First-principles data

Within WC, CPb3 (P3m1) is found to have a mean atomic volume of 26.8 Å³/atom. Hg4STe3 (Amm2) was studied in DFT (r2SCAN) (remark: doubtful: two programs disagree under PBEsol), where its mean atomic volume equals 33.0 Å³/atom. Within TM, VRuPtPd (Pmmm) is found to have a mean atomic volume of 14.0 Å³/atom. Mg2GeSe4 (Fd-3m) was studied in DFT (PBEsol), where its mean atomic volume equals 22.8 Å³/atom. Within PET-OMat-S (machine-learned potential), NiMoO3 (R-3) (-2% biaxial strain in the (0001) plane) (remark: doubtful: it relaxed to a cell whose proportions differ from the given one's by over 8%) is found to have a mean atomic volume of 11.1 Å³/atom. Hg2Zn (P-3m1) was studied in DFT (r2SCAN) (remark: doubtful: it relaxed to a cell whose proportions differ from the given one's by over 8%), where its mean atomic volume equals 22.0 Å³/atom. Within DFT (r2SCAN), cobalt monoboride (Pnma) (+1.5% biaxial strain in the (010) plane) is found to have a mean atomic volume of 7.7 Å³/atom. As measured, unstrained CoB (Pnma) has a volume of 7.86 Å³/atom (diffraction). Within hybrid DFT (HSE06), CdB2GeO6 (R-3) is found to have a mean atomic volume of 9.7 Å³/atom.